| Compound | Space group | Case | lab value | Method | Remark | Result |
|---|---|---|---|---|---|---|
| C15 Al$_2$Ca | Fd$\bar{3}$m, #227 | - | - | PET-OMat-S (machine-learned potential) | - | lowest optical phonon at the zone centre (negative if imaginary) 178.4 cm⁻¹ |
| palladium nickel germanide (PdNiGe$_2$) | P2$_1$/m, #11 | under uniaxial strain of -1.5% in the [010] direction | - | PBEsol | doubtful | energy relative to the unstrained cell 1.079 meV/atom |
| sodium barium iron fluoride (NaBaFeF$_6$) | P$\bar{3}$1c, #163 | - | - | PBE+U | - | net magnetic moment 0.56 μB per atom |
| BeCl$_2$ (beryllium chloride) | P$\bar{3}$m1, #164 | under uniaxial strain of +0.8% in the [1$\bar{1}$00] direction | unstrained BeCl2 (Ibam): volume = 22.58 Å³/atom (diffraction) | PBE+D3(BJ) | - | volume 17.4 Å³ per atom |
| Ti$_6$CN$_5$ | P2/m, #10 | +1.6% (001) biaxial strain | - | PBEsol | - | density of states within about 0.4 eV of the Fermi level 0.388 states/eV per atom; energy relative to the unstrained cell 8.618 meV/atom; mean in-plane stress, positive in tension 9.033 GPa |
| Li-Pd-Sn compound LiPdSn$_2$ | Fm$\bar{3}$m, #225 | - | - | PBEsol | - | density 7.822 g/cm³; mean distance to the nearest neighbour 2.892 Å; lattice constant a 6.679 Å; mean distance from the Sn site to its 8 nearest neighbours 2.892 Å |
| BiSe (bismuth monoselenide) | P6$_3$/mmc, #194 | in the InSe lattice | - | PBEsol | - | mean distance to the nearest neighbour 2.912 Å; mean distance from the Bi site to its 6 nearest neighbours 2.912 Å |
| ordered Cs$_{0.5}$Rb$_{0.5}$CdF$_3$ | Fm$\bar{3}$m, #225 | under uniaxial strain of -2% in the [111] direction | - | mBJ | doubtful | hole mass (harmonic mean over directions) 1.237 m_e |
| CrB2 | P63/mmc | - | CrB2 (P6/mmm): volume = 7.82 Å³/atom (diffraction) | MACE-MPA-0 (machine-learned potential) | - | volume 7.8 Å³ per atom |
| ordered Cd$_{0.2}$Mg$_{0.8}$S$_{0.2}$Se$_{0.8}$ | Imm2, #44 | - | - | PET-OMat-S (machine-learned potential) | - | volume 26.8 Å³ per atom |
| wurtzite gallium(III) phosphide | - | -0.5% (0001) biaxial strain | unstrained GaP (cubic, F-43m): hole mass = 0.6 m_e | TASK | - | hole mass (harmonic mean over directions) 0.300 m_e |
| La2TiO5 | Pnma | -2% biaxial strain in the (010) plane | unstrained La2TiO5 (Pnma): volume = 15.46 Å³/atom (293 K, diffraction) | r²SCAN | - | volume 15.1 Å³ per atom |
| ordered Sn$_{0.5}$Ge$_{0.5}$ | P6$_3$mc, #186 | under uniaxial strain of -1.2% in the [0001] direction | - | LDA | - | volume 27.0 Å³ per atom |
| Fe$_2$Li$_2$TeO$_6$ | C2/m, #12 | - | - | PBE+U | - | volume 11.5 Å³ per atom |
| TaZrCN | R3m | - | - | PBEsol | - | formation energy -1.25 eV per atom |
| manganese gallium lead oxide (MnGa$_2$PbO$_6$) | P$\bar{6}$m2, #187 | - | - | PET-OMat-S (machine-learned potential) | - | volume 12.6 Å³ per atom |